Computed values

- 21R-silicon carbide, uniaxial [0001] strain of +1.5%, laterally clamped: DFT (PBEsol) average nearest-neighbour interatomic distance 1.892 Å, shortest C nearest-neighbour distance 1.891 Å, longest C–X distance (X = first-shell neighbor) 1.916 Å
- Hg3SSeTe (space group P3m1, No. 156): DFT (r2SCAN) bulk modulus K 47 GPa
- YSc2N3 (space group P-3m1, No. 164): DFT (PBEsol) mean atomic volume 12 A^3/atom
- AlNbTe4 (space group I222, No. 23), sheared by +2.25% between the [010] and [001] axes: rev-vdW-DF2 E(ε) − E(0) 0.465 meV atom⁻¹, τ 0.185 GPa
- Al2TaVO8 (space group Cm, No. 8): DFT (PBEsol) softest optical mode frequency at q = 0 (negative if unstable) -111.0 1/cm
- Sr2ZrHfO6 (space group Pmm2, No. 25): DFT (PBEsol) (remark: doubtful) directionally averaged hole effective mass (harmonic mean) 1.373 m_0
- TiWCu6 (space group Pmm2, No. 25): EAM (force field) Voigt–Reuss–Hill shear modulus 37.32 GPa, VRH Young's modulus 99.52 GPa, Hill-averaged Poisson ratio 0.334, speed of sound (longitudinal, polycrystalline) 3.950 km s⁻¹, polycrystalline shear wave velocity 1.974 km s⁻¹, θ_D^el 278.4 K
- CoCu (space group R-3m): DFT (r2SCAN) (remark: doubtful: it includes the strain energy of another functional's geometry) enthalpy of formation 0.1 eV atom⁻¹
- lead metasilicate (space group Pm-3m, No. 221), +0.8% biaxial strain parallel to (111): HSE06@PBE theoretical min. direct gap 4.296 eV
- cubic titanium carbide, pressure: 2.5 GPa: MACE-MPA-0 (machine-learned potential) mean atomic volume 10 A^3/atom; vs experiment: TiC (Fm-3m) at ambient pressure: volume 10.13 Å³/atom (diffraction)
- In5GaSb6 (space group P3m1, No. 156): DFT (LDA) mean atomic volume 33 A^3/atom
- CaIn2Si2 (space group P4mm, No. 99), +0.5% [001] uniaxial strain: PET-OMat-S (machine-learned potential) mean atomic volume 29 A^3/atom